Task: estimate the PBE result for Co11Zr2 (R-3m).
Answer: maximum magnetic moment on an individual atom 1.66 Bohr magnetons, saturation magnetization 1.02 T, absolute spin polarisation at the Fermi level 65 % and ferromagnetic stabilization energy relative to the lowest competing magnetic order 53 meV per magnetic atom
Experimentally, Co11Zr2 (rhombohedral) has a saturation magnetisation of 0.8 T.

Q: What does r2SCAN give for Au3MgCa2P3 (P63/mmc)?
A: The E_f is -0.80 eV atom⁻¹.

Task: estimate the r²SCAN+U+rVV10 result for MoTiI2Cl4 (C2).
Answer: E_f -1.28 eV atom⁻¹

Q: What does r²SCAN linear response give for MnRb2Cl5 (P4/mmm) (transition: Néel)?
A: The θ_CW (linear response) is -237 K, the width of the magnon spectrum calculated by linear response is 34 meV and the linear-response magnon speed is 25.3 km/s.

Q: What does r²SCAN+rVV10 give for Fe2Cs3Br9 (P63/mmc)?
A: The V/N is 32.4 A^3/atom.
Experimentally, it has a volume of 32.70 Å³/atom (299 K, diffraction).

Task: estimate the PBE result for Cr2La3N6 (I4/mmm).
Answer: E_f -1.02 eV atom⁻¹

Q: What does HSE06 give for PbCaSr (P-62m)?
A: The computed band gap is 0.14 eV.

Task: estimate the HSE06 result for Mg3N2 (P42/nmc).
Answer: net magnetic moment μ 0.00 μB per atom